Compound, Space group, Case, Method, Remark, Result, experiment
MoWPt4, #47, 1/1 superlattice, PET-MAD-S 1.6 (machine-learned potential), -, shear modulus (VRH average) 134.9 GPa; Young's modulus E in the Hill approximation 344.9 GPa; Hill-averaged Poisson ratio 0.278; polycrystalline longitudinal elastic wave velocity vl 4.762 km/s; S-wave velocity of the polycrystalline material 2.642 km/s; Debye temperature derived from elastic moduli 353.9 K, -
GdNiSn, P63/mmc, -, DFT (PBEsol), -, density of electronic states g(E) within roughly 0.4 eV on either side of the Fermi level 0.717 states/eV per atom; spin polarisation in the vicinity of the Fermi level -2.68 %; largest atomic spin magnetic moment 6.790 μB, -
Fe3Ni3C2, #150, 1/1 superlattice, DFT-LDA, doubtful, cell volume per atom 9.2 Å^3/atom, -
Cs2LaScCd2S6, #38, 2/2 superlattice, r2SCAN meta-GGA, -, density 4.109 g/cc; avg. NN distance rNN 2.723 angstrom; unit-cell edge length a 21.66 angstrom; b-axis length 4.155 angstrom; cell length c 15.57 angstrom; mean separation ⟨d⟩ between lanthanum and its 6 closest neighbors 2.910 angstrom, -
Y2ZnMg, #123, -, r2SCAN meta-GGA, -, cell volume per atom 25.1 Å^3/atom, -
RbScSe2, #160, -, r2SCAN meta-GGA, -, directional harmonic mean hole mass ⟨1/mh*⟩⁻¹ 0.504 m_0, -
Sc4RuCo, #97, -, HSE06 hybrid DFT, -, formation enthalpy -0.31 eV/atom, -
Zn4S2TeSe, #17, 2/2 superlattice, r2SCAN meta-GGA, -, directional harmonic mean hole mass ⟨1/mh*⟩⁻¹ 0.355 m_0, -
Cs3RbK2Bi2, #156, -, r2SCAN meta-GGA, -, formation enthalpy -0.51 eV/atom, -
NaAgCdSeS, #156, 1/1 superlattice, PET-OMAD-S (machine-learned potential), -, shear modulus (VRH average) 13.14 GPa; Young's modulus E in the Hill approximation 35.20 GPa; elastic stiffness c11 70.35 GPa; elastic stiffness c12 41.71 GPa; elastic stiffness c13 20.18 GPa; elastic stiffness c33 43.71 GPa, -
Al2SbAs, P-3m1, 2 + 2 superlattice, HSE06 hybrid DFT, -, density of electronic states g(E) within roughly 0.4 eV on either side of the Fermi level 0.268 states/eV per atom, -
rutile SnO2, -, -, rigid-ion Morse (force field), -, cell volume per atom 12.0 Å^3/atom, volume 11.92 Å³/atom (diffraction)
VSe2H, -, "sheet, two monolayers stacked with a 180° twist, selenium above hydrogen", r²SCAN+D3(BJ), -, calculated smallest valence-to-conduction band gap at the same k-point 1.917 eV, -
PuIr3B2, P6/mmm, -, r2SCAN meta-GGA, -, calculated band gap Eg 0.00 eV, -
Ca2Ir2In, #71, -, DFT (PBEsol), -, formation enthalpy -0.43 eV/atom, -
D022 TiAl3, -, -, SCAN, -, density of electronic states g(E) within roughly 0.4 eV on either side of the Fermi level 0.439 states/eV per atom, -
MnNi5, #38, -, DFT (PBEsol), -, density of electronic states g(E) within roughly 0.4 eV on either side of the Fermi level 1.442 states/eV per atom; spin polarisation in the vicinity of the Fermi level -19.31 %; largest atomic spin magnetic moment 2.582 μB, -
Y2Pt4PbGe, #164, 1/1 superlattice, SCAN, doubtful: it includes the strain energy of another functional's geometry, formation enthalpy -1.01 eV/atom, -
MgSnO3, #63, -, SevenNet-0+D3(BJ) (machine-learned potential), -, formation enthalpy -2.11 eV/atom, -
Pb3SnSe4, #25, -, mBJ, -, calculated band gap Eg 0.51 eV, -
HfTiPd2Ni2Al2, Pmn21, 2 + 2 superlattice, r2SCAN meta-GGA, -, formation enthalpy -0.70 eV/atom, -
Hf3Nb3Sn2, #155, 1/1 superlattice, DFT (PBEsol), -, density of electronic states g(E) within roughly 0.4 eV on either side of the Fermi level 1.250 states/eV per atom, -
K2AlRhSeS3, Cm, 1 + 1 superlattice, DFT (PBEsol), -, CBM effective mass 0.52 m_0, -
AgO, C2/m, -, rev-vdW-DF2, -, optical reflectivity at a wavelength of 589 nm 42.56 %; refractive index at 589 nm 2.339; imaginary refractive index (589 nm) 2.267; refractive index at 193 nm 1.644; imaginary refractive index (193 nm) 0.873, -